Simulation summary

formula	space group	case	method	remark	result	measured
Cs$_{2}$ScInBr$_{6}$	#148	-	r2SCAN meta-GGA	-	formation energy -1.91 eV per atom	-
BAl3Sb4	P-4m2	-	HSE06@PBE	-	calculated smallest direct gap 0.801 eV	-
BaLa$_{2}$SnO$_{6}$	#146	-	DFT-LDA	-	formation energy -3.09 eV per atom	-
CaYB$_{4}$	#191	-	r2SCAN meta-GGA	-	resistivity at 300 K 32.4 μΩ cm	-
BiAlF$_{6}$	#148	-	r2SCAN+D4	-	mean electron effective mass 0.96 electron masses	-
Ga$_{3}$AlP$_{2}$Sb$_{2}$	#156	-	HSE06 hybrid DFT	doubtful	calculated smallest direct gap 0.249 eV	-
Si$_{4}$GeSn$_{3}$	#25	-0.8% biaxial strain in the (010) plane	r2SCAN meta-GGA	-	lowest optical phonon at the zone centre (negative if imaginary) 68.04 cm⁻¹	-
HfZrRh$_{2}$As$_{2}$	#160	on the lattice of HfZrRh2Sb2	HSEsol	-	calculated band gap 0.61 eV	-
HfS$_{2}$	#166	+1% uniaxial strain along [0001]	DFT-LDA	-	energy relative to the unstrained cell -0.053 meV/atom; uniaxial stress, positive in tension 0.332 GPa	-
LuNi$_{2}$Si$_{2}$	#139	-1% uniaxial strain along [100]	DFT (PBEsol)	-	volume 14.0 Å³ per atom	-
Y$_{2}$C	#194	-	MACE-MPA-0 (machine-learned potential)	-	energy relative to the R-3m structure 38.85 meV/atom	-
AgGaSiSe$_{4}$	#82	-	DFT (PBEsol)	-	static dielectric constant 10.4	-
ScV$_{2}$N$_{2}$	#71	-	DFT (PBEsol)	-	lowest optical phonon at the zone centre (negative if imaginary) 225.3 cm⁻¹; electron-phonon coupling constant λ 0.378; electrons' mean free path at 300 K 6.675 nm	-
Ga$_{3}$Al$_{2}$AsSb$_{4}$	#160	-	r2SCAN meta-GGA	-	volume 27.9 Å³ per atom	-
Ti$_{6}$VMoC$_{4}$	#160	-	HSE06 hybrid DFT	-	calculated band gap 0.00 eV	-
Mn$_{2}$CoGa	#216	+2.4% biaxial strain in the (111) plane, other dimensions held	MS-PBEl	-	net magnetic moment 2.00 μB per atom	unstrained Mn2CoGa (F-43m): saturation moment per atom = 0.5125 μB (polycrystal, 5 K, SQUID VSM magnetisation)